Calculated properties

Task: estimate the DFT (PBE) result for Al2SbAs (P-4m2).
Answer: lattice constant a 4.229 Å and lattice parameter c 5.990 Å

Task: estimate the DFT (PBE) result for a Mg_Mn center in ilmenite-type MnNiO3 (25% Mg substitution) (remark: not the ground state).
Answer: lattice constant a 4.972 Å, lattice parameter c 13.49 Å, mean distance between the dopant and its 6 nearest neighbours 2.068 Å and volume change per atom -0.750 %

Q: What does DFT (PBE) give for orthorhombic ordered TaAs0.5P0.5 (Imm2)?
A: The lattice constant a is 3.377 Å, the unit-cell parameter b is 3.418 Å and the lattice parameter c is 11.59 Å.

Task: estimate the DFT (PBEsol) result for B3 AlAs.
Answer: lattice constant a 5.685 Å, crystallographic density Dx 3.684 g cm⁻³, average nearest-neighbor distance 2.462 Å and minimum distance between any two atoms 2.462 Å
Experimentally, it has a = 5.661 Å (diffraction) and a density of 3.7 g/cm³.

Q: What does DFT (PBEsol) give for rhombohedral ordered CdS0.75Se0.25 (R-3m)?
A: The lattice constant a is 3.854 Å and the lattice parameter c is 37.87 Å.

Q: What does DFT (PBEsol) give for trigonal TlAlPAs (P3m1)?
A: The lattice constant a is 4.119 Å, the lattice parameter c is 6.758 Å, the crystallographic density Dx is 5.639 g cm⁻³, the average nearest-neighbor distance is 2.449 Å and the minimum distance between any two atoms is 2.369 Å.

Q: What does DFT (PBEsol) give for orthorhombic Co2Ge (Pnma)?
A: The lattice constant a is 4.949 Å, the unit-cell parameter b is 3.768 Å and the lattice parameter c is 7.131 Å.
Experimentally, it has a = 5.02, b = 3.82, c = 7.26 Å (orthorhombic Co2Si-type, XRD, on the paper's own axes).

Task: estimate the DFT (PBE) result for zincblende SnC.
Answer: lattice constant a 5.079 Å, crystallographic density Dx 6.628 g cm⁻³, average nearest-neighbor distance 2.199 Å and average distance between C and its 4 nearest neighbours 2.199 Å

Task: estimate the DFT (PBE) result for Pb substituting for Al in AlBN2 (P3m1) (1 in 9).
Answer: lattice constant a 2.901 Å, lattice parameter c 4.790 Å, mean distance between the dopant and its 4 nearest neighbours 2.140 Å and volume change per atom 4.530 %

Task: estimate the DFT (PBEsol) result for an Au_Ni center in tetragonal FeCo2Ni (P4/mmm) (12.5% Au substitution).
Answer: lattice constant a 3.503 Å, lattice parameter c 3.515 Å, mean distance between the dopant and its 12 nearest neighbours 2.551 Å and volume change per atom 2.094 %

Task: estimate the DFT (PBEsol) result for InGaAl2Sb4 (Pmm2).
Answer: lattice constant a 4.414 Å, unit-cell parameter b 4.418 Å and lattice parameter c 12.47 Å

Q: What does DFT (PBEsol) give for a 2D form of ordered AlSe0.5S0.5?
A: The lattice constant a is 3.630 Å and the vertical distance between the top and bottom atoms is 4.843 Å.

Q: What does r2SCAN meta-GGA give for a B_C center in diamond (C) (sublattice concentration 1/32)?
A: The lattice constant a is 3.575 Å, the mean distance between the dopant and its 4 nearest neighbours is 1.590 Å and the volume change per atom is 0.971 %.

Task: estimate the DFT (PBEsol) result for rhombohedral ordered Hg0.4Zn0.6S (R3m).
Answer: lattice constant a 3.909 Å, lattice parameter c 48.77 Å, crystallographic density Dx 5.848 g cm⁻³, average nearest-neighbor distance 2.372 Å and minimum distance between any two atoms 2.302 Å

Q: What does DFT (PBEsol) give for orthorhombic Ga3AsBi2 (Imm2)?
A: The lattice constant a is 4.314 Å, the unit-cell parameter b is 12.96 Å, the lattice parameter c is 6.114 Å, the crystallographic density Dx is 6.819 g cm⁻³, the average nearest-neighbor distance is 2.562 Å and the minimum distance between any two atoms is 2.472 Å.

Q: What does DFT (PBE) give for monoclinic ScYN2 (C2)?
A: The lattice constant a is 5.787 Å, the unit-cell parameter b is 10.02 Å, the lattice parameter c is 5.783 Å, the crystallographic density Dx is 5.108 g cm⁻³, the average nearest-neighbor distance is 2.295 Å and the cell angle beta (conventional cell) is 109.6 degrees.

Q: What does DFT (PBE) give for orthorhombic ordered Ge0.5Sn0.5O2 (Cmmm)?
A: The lattice constant a is 6.645 Å, the unit-cell parameter b is 6.527 Å, the lattice parameter c is 3.086 Å, the crystallographic density Dx is 6.334 g cm⁻³, the average nearest-neighbor distance is 1.952 Å and the average distance between Ge and its 6 nearest neighbours is 1.946 Å.

Q: What does DFT (PBEsol) give for orthorhombic CaZnF4 (Cmmm)?
A: The lattice constant a is 6.891 Å, the unit-cell parameter b is 7.060 Å and the lattice parameter c is 3.353 Å.

Task: estimate the r2SCAN meta-GGA result for orthorhombic MgGeO2 (Pnma).
Answer: lattice constant a 6.362 Å, unit-cell parameter b 3.362 Å, lattice parameter c 10.00 Å, crystallographic density Dx 4.002 g cm⁻³, average nearest-neighbor distance 1.904 Å and minimum distance between any two atoms 1.831 Å

Task: estimate the PBE+D3(BJ) result for an As_S center in hexagonal WS2 (P63/mmc) (sublattice concentration 1/16).
Answer: lattice constant a 3.169 Å, lattice parameter c 11.99 Å, mean distance between the dopant and its 3 nearest neighbours 2.533 Å and volume change per atom -0.118 %

Task: estimate the DFT (PBEsol) result for Bi substituting for Ge in WGeSi (I4mm) (1 in 9).
Answer: lattice constant a 3.281 Å, lattice parameter c 8.136 Å, mean distance between the dopant and its 10 nearest neighbours 2.772 Å and volume change per atom 3.047 %

Task: estimate the r2SCAN meta-GGA result for V substituting for Mo in W2MoN3 (Cm) (1 in 6).
Answer: lattice constant a 7.548 Å, unit-cell parameter b 2.856 Å, lattice parameter c 5.713 Å, mean distance between the dopant and its 6 nearest neighbours 2.156 Å and volume change per atom -0.830 %

Task: estimate the PBE+D3(BJ) result for an As_S center (next to 2 Nb and 1 W) in orthorhombic VW2NbS8 (Pmm2) (12.5% As substitution).
Answer: lattice constant a 3.123 Å, unit-cell parameter b 12.09 Å, lattice parameter c 5.563 Å, mean distance between the dopant and its 3 nearest neighbours 2.678 Å and volume change per atom 0.263 %

Q: What does DFT-LDA give for tetragonal WSi2 (I4/mmm)?
A: The lattice constant a is 3.193 Å and the lattice parameter c is 7.793 Å.
As measured, WSi2 (I4/mmm) has a = 3.2, c = 7.81 Å (C11b).

Task: estimate the r2SCAN meta-GGA result for pseudocubic CdIn2Se4.
Answer: lattice constant a 5.835 Å and lattice parameter c 6.031 Å
In experiments on it, a = 5.823 Å (298 K, a = c).

Q: What does DFT (PBEsol) give for orthorhombic LaTaO4?
A: The lattice constant a is 3.945 Å, the unit-cell parameter b is 14.68 Å and the lattice parameter c is 5.600 Å.
Experiment gives LaTaO4 (Cmc21) a = 3.948, b = 14.688, c = 5.679 Å (diffraction, on the paper's own axes).

Q: What does DFT (PBE) give for an Al_Ge center (site 1 of 2) in monoclinic ordered Ge1.5Si1.5N4 (C2) (sublattice concentration 1/6)?
A: The lattice constant a is 9.412 Å, the unit-cell parameter b is 6.696 Å, the lattice parameter c is 6.616 Å, the mean distance between the dopant and its 4 nearest neighbours is 1.857 Å and the volume change per atom is 0.148 %.

Task: estimate the DFT (PBE) result for a Sb_S center (next to 3 Sn) in rhombohedral MoSn3S8 (R-3m) (sublattice concentration 1/16).
Answer: lattice constant a 7.502 Å, lattice parameter c 18.75 Å, mean distance between the dopant and its 3 nearest neighbours 2.580 Å and volume change per atom 5.569 %

Q: What does DFT (PBEsol) give for an I_Te center in wurtzite ZnTe (sublattice concentration 1/18)?
A: The lattice constant a is 4.316 Å, the lattice parameter c is 7.025 Å, the mean distance between the dopant and its 4 nearest neighbours is 2.841 Å and the volume change per atom is 1.496 %.

Task: estimate the DFT (PBEsol) result for orthorhombic Ag2PdSn (Pmn21).
Answer: lattice constant a 4.678 Å, unit-cell parameter b 4.926 Å, lattice parameter c 5.954 Å, crystallographic density Dx 10.67 g cm⁻³, average nearest-neighbor distance 2.829 Å and minimum distance between any two atoms 2.820 Å

Q: What does PBE+D3(BJ) give for hexagonal ordered In0.5Ga0.5Se (P-6m2)?
A: The lattice constant a is 3.896 Å and the lattice parameter c is 16.39 Å.

Task: estimate the DFT (PBE) result for In substituting for Cd in CdZnS2 (P-4m2) (under -1.5% of biaxial strain in the (001) plane, 1 in 8).
Answer: lattice constant a 3.939 Å, lattice parameter c 5.911 Å, mean distance between the dopant and its 4 nearest neighbours 2.570 Å and volume change per atom 0.973 %